With r2SCAN+U, we obtain for monoclinic O6ScTi3 (#15) a net spin moment of 0.00 Bohr magnetons per atom.

Calculations on orthorhombic SSe2Y3 (#71) with r2SCAN yield a shear elastic modulus of 41 GPa and a Young's modulus of 105 GPa.

Calculations on rhombohedral AlFeN4ScV (#160) with r2SCAN (remark: the magnetic order is undecided) yield a maximum local magnetic moment of 3.09 μB, a μ_0M_s of 0.00 T, a spin polarization ratio at the Fermi energy (absolute value) of 0.00 % and a ferromagnetic stabilization energy relative to the lowest competing magnetic order of -85 meV per magnetic atom.

With r2SCAN+rVV10, we obtain for orthorhombic CoGaSe3 (#36) a theoretical density of 5.99 g cm⁻³, an energy above the convex hull of competing phases of 74 meV per atom and an atomisation energy per atom of 3.68 eV atom⁻¹.

With r2SCAN, we obtain for orthorhombic BeCr3P2 (#26) a shear elastic modulus of 90 GPa and a Young's modulus of 214 GPa.

Calculations on NiIn2O5 (P-1) with r2SCAN+U yield a ΔEf of -1.40 eV atom⁻¹.

Calculations on tetragonal zinc hydride (ZnH2) (#122) with r2SCAN yield a calculated direct band gap of 4.65 eV.

With r2SCAN, we obtain for orthorhombic AlN4Sc3 (#36) a volume per atom of 11.1 Å³ per atom.

Calculations on triclinic Ge3N4W (#2) with r2SCAN yield a ΔEf of -0.25 eV atom⁻¹.

With r2SCAN, we obtain for monoclinic As3Ta2 (#12) a net spin moment of 0.00 Bohr magnetons per atom.

Calculations on orthorhombic Fe2GeO5 (101) (#46) with r2SCAN (remark: may be polar) yield a γ_surf of 0.92 J/m2.

Calculations on trigonal O6RuTiY (#163) (double counting: following, bands: pbesol, kelvin: 600) with PBEsol+DMFT at 600 K yield a magnetic-ion PDOS normalized to the total DOS at the poorer DMFT gap edge (0 when the gap is absent or determined by a wide band) of 51 %.

With r2SCAN+rVV10, we obtain for orthorhombic P2PtTi3 (#63) a calculated band gap of 0.00 eV.

Calculations on tetragonal InMgN3Si (#102) with r2SCAN yield a ΔEf of -0.86 eV atom⁻¹.

With r2SCAN+rVV10, we obtain for rhombohedral Pd3S2Sn2 (01-15) (#166) a γ_surf of 0.79 J/m2.

Calculations on monoclinic AuCr2O4Sb (#12) with r2SCAN+U+rVV10 yield a volume per atom of 14.4 Å³ per atom.

Calculations on Cu2SnS3 (Cc) with r2SCAN+rVV10 yield a volume per atom of 19.7 Å³ per atom. In the lab, Cu2SnS3 (Cc) shows a volume of 20.11 Å³/atom (diffraction).

With r2SCAN, we obtain for monoclinic B8H6Mg (#12) a theoretical density of 0.92 g cm⁻³, an energy above the convex hull of competing phases of 42 meV per atom and an atomisation energy per atom of 4.57 eV atom⁻¹.

With r2SCAN+rVV10, we obtain for Al2HfS5 (R3m) a calculated direct band gap of 1.97 eV.

Calculations on trigonal Ge3N4Zn3 (#164) with r2SCAN yield a ΔEf of 0.08 eV atom⁻¹.

With r2SCAN, we obtain for triclinic Mg3MoN4 (#2) a shear elastic modulus of 104 GPa and a Young's modulus of 253 GPa.

Calculations on hexagonal N4SiZr2 (#194) with r2SCAN yield a calculated direct band gap of 2.06 eV.

With r2SCAN, we obtain for monoclinic MgO5Ta2 (#12) a volume per atom of 10.4 Å³ per atom.

With derived from the RPA on the spins' coupling (on r2SCAN+U's orbitals), we obtain for monoclinic Li2MnNiO8P2 (#11) a RPA energy of the ferromagnetic state relative to the most stable antiparallel order of 10 meV per magnetic atom.

With r2SCAN, we obtain for tetragonal Be8Co2MgSi (#115) a shear elastic modulus of 159 GPa and a Young's modulus of 353 GPa.

With r2SCAN, we obtain for tetragonal AuMoN (#129) a net spin moment of 0.00 Bohr magnetons per atom.

With G0W0 with spin-orbit coupling, we obtain for monoclinic Cd3S2Se (#9) a calculated band gap of 2.04 eV.

With r2SCAN, we obtain for rhombohedral MgNb (#166) a theoretical density of 5.08 g cm⁻³, an energy above the convex hull of competing phases of 311 meV per atom, an atomisation energy per atom of 3.76 eV atom⁻¹ and a total density of states (TDOS) at EF of 1.00 per eV per atom.

With r2SCAN+rVV10, we obtain for Zr2Te5 (P21/m) a theoretical density of 6.33 g cm⁻³, an energy above the convex hull of competing phases of 7 meV per atom, an atomisation energy per atom of 4.42 eV atom⁻¹ and a total density of states (TDOS) at EF of 0.07 per eV per atom.

Calculations on GaCrMoTe4 (R3m) with r2SCAN yield a volume per atom of 25.9 Å³ per atom.

Calculations on cubic MgO4Ti3 (#225) with r2SCAN+U yield a volume per atom of 12.9 Å³ per atom.

Calculations on Nb2MnAl5 (P-4m2) with r2SCAN yield a net spin moment of 0.00 Bohr magnetons per atom.